DFT results

HSE06 predicts that hexagonal Cu1 Mg3 Si2 Y3 (P-62m) has a computed band-gap energy of 0.00 eV.
WC predicts that monoclinic Pb1 S6 Sn1 Sr4 (C2/m) has a computed band-gap energy of 1.80 eV.
r2SCAN predicts that rhombohedral Ga5 In2 P1 Sb6 (R3m) (at 1.5 GPa) has a computed band-gap energy of 0.00 eV.
HSE12 predicts that Ba2SrY3Ag3In3 (Imm2) has a computed band-gap energy of 0.00 eV.
DD-RSH-CAM+SOC gives triclinic C20H8F2Mn2O8S2 (P-1) a computed band-gap energy of 4.98 eV.
GW (G0W0@r2SCAN) gives triclinic Br5 Cs2 Li2 Na1 (P1) (+3% axial strain in the [100] direction) a computed band-gap energy of 6.77 eV.
TM gives cubic Ir1 Mo2 Ni1 Si2 (F-43m) (at 8 GPa) a computed band-gap energy of 0.00 eV.
LDA gives triclinic C3 Te8 (P-1) a computed band-gap energy of 0.34 eV.
Experiment gives O4 Pb1 Sr2 (Pbam) an optical gap of 1.75 eV (roughly, at room temperature, by diffuse reflectance, on a powder). M08-SO gives monoclinic O4 Pb1 Sr2 (P2_1/c) (lattice parameters set to Sr2GeO4 values) a computed band-gap energy of 6.13 eV.
GW (G0W0@r2SCAN) gives triclinic C4H4Br2 (P-1) a computed band-gap energy of 5.28 eV.
PBEsol+D3 predicts that tetragonal Cu4 Sn2 Sr1 (I4/mcm) has a computed band-gap energy of 0.00 eV.
When LiTaO3 (R3c) is measured, the band gap is 4.8 eV (powder, UV-vis diffuse reflectance). HSE06 predicts that LiNbO3-type LiTaO3 has a computed band-gap energy of 5.31 eV.
HSE06 gives monoclinic La5 Nb2 O12 (C2/m) (+0.75% axial strain in the [100] direction) a computed band-gap energy of 0.00 eV.
r2SCAN gives monoclinic Co2 Ni5 W5 (C2/m) a computed band-gap energy of 0.00 eV.
HSE06+D3 gives monoclinic C4 Cl6 Ge2 O4 Ru1 (P2_1/c) (at 4 GPa) a computed band-gap energy of 4.30 eV.
Measurements on unstrained Ba1 O3 Zr1 (perovskite, Pm-3m) find a band gap of 5.0 eV (powder, optical spectroscopy). r2SCAN predicts that tetragonal Ba1 O3 Zr1 (I4/mcm) (under +4.5% shear between [110] and [001]) has a computed band-gap energy of 3.57 eV.